HfZr2TaS8, Sc substituting for Zr (site 1 of 2) in a sheet, 1 in 4 | r2SCAN | WF: 5.33 eV
In2GaAl2Sb5 in Cm, Cd substituting for In, 1 in 6 | PBEsol | computed maximum gap around the Fermi energy: 0.215 eV | computed electronic gap between occupied and empty levels: 0.000 eV
Ge2SiC in P-4m2, neutral Ge vacancy, 32-atom cell | PBEsol | density of electronic states g(E) within roughly 0.4 eV on either side of the Fermi level: 0.202 states/eV per atom
ordered Hf0.25Zr0.25Ti0.5O2 in P2, #3 | PET-OMat-S (machine-learned potential) | cell volume per atom: 11.6 Å³/atom
B20 NiSi(001) surface, film thickness 11.3 Å | PBE | nearest-neighbor distance averaged over all atoms: 2.334 angstrom | slab thickness d between the centres of the outermost atoms: 9.976 angstrom | shortest interatomic distance: 2.275 angstrom
δ-GaSe, 2D sheet, 1-layer-thick film | r2SCAN+D3(BJ) | average electron effective mass: 0.17 m_e
ordered Hf0.5Zr0.5Au2(100) surface in C2/m, #12, film thickness 13.1 Å | PBE | density of electronic states g(E) within roughly 0.2 eV on either side of the Fermi level: 0.845 states/eV per atom
Mg2AlTaO6 in Fm-3m, #225 | MACE-MPA-0 (machine-learned potential) | cell volume per atom: 11.1 Å³/atom
MgMnO2 in C2/m, #12, Fe atom occupying a Mn lattice site, 1 in every 8 substituted | SCAN (remark: doubtful: it includes the strain energy of another functional's geometry) | substitution energy E_sub: 1.21 eV
SnSi2Ge3(100) surface in I-4m2, #119, 8.1-Å-thick slab passivated with hydrogen | PBEsol | valence band maximum below the vacuum level: 4.36 eV
La3Sc(100) surface in Imm2, #44, film thickness 9.0 Å | optB88-vdW | density of electronic states g(E) within roughly 0.2 eV on either side of the Fermi level: 1.663 states/eV per atom
β-tin-type InSb in I-4m2, (100) surface, 5.8 Å film | PBE | computed E_gap: 0.00 eV [experiment: bulk InSb (cubic, F-43m): band gap = 0.18 eV (300 K)]
CdCl2 in R-3m, #166, 2D sheet, layer count 3 | PBE+D3(BJ) | valence band maximum below the vacuum level: 7.96 eV
ordered Ga0.25Al0.75P0.25Sb0.75 in Cm, #8 | PET-MAD-S 1.6 (machine-learned potential) (remark: without LO-TO splitting) | highest optical phonon frequency at Γ: 396 cm-1
In2GaP3 in P3m1, (11-20) surface, 6.1 Å film | PBE+D3 | computed direct gap E_g,dir: 0.817 eV
TiSSe, neutral S antisite on the Se site in a sheet, 36-site supercell | revPBE | computed electronic gap between occupied and empty levels: 0.000 eV
WSTe in R3m, #160, 2D sheet, 1-layer-thick film | PBE+D3(BJ) | cleavage energy: 0.70 J/m²
hcp Rh in P63/mmc | AM05 | cell volume per atom: 13.5 Å³/atom [experiment: Rh (Fm-3m): volume = 13.75 Å³/atom (diffraction)]
GaAlO3(11-20) surface in R3c, #161, film thickness 9.8 Å | HSE06@PBE | computed E_gap: 3.96 eV [experiment: GaAlO3 (alloy, R-3c): band gap = 6.45 eV (film, XPS energy-loss onset)]
ordered Cd0.5Zn0.5S(11-20) surface in R3m, #160, film thickness 7.9 Å | Stillinger-Weber (force field) | surface energy: 1.01 J/m²
Hf2NbN3 in Immm | PBEsol | density of electronic states g(E) within roughly 0.2 eV on either side of the Fermi level: 0.313 states/eV per atom
ordered Sn0.5Si0.5O2(100) surface in C2, #5, film thickness 5.0 Å | PBE | computed E_gap: 0.00 eV
Mo(110) surface in Im-3m, #229, film thickness 15.7 Å | LDA | computed E_gap: 0.00 eV [experiment: bulk Mo (Im-3m): band gap = 0 eV (a metal, no gap)]
SrCaOsH6 in F-43m, #216 | PBEsol | compression modulus: 58 GPa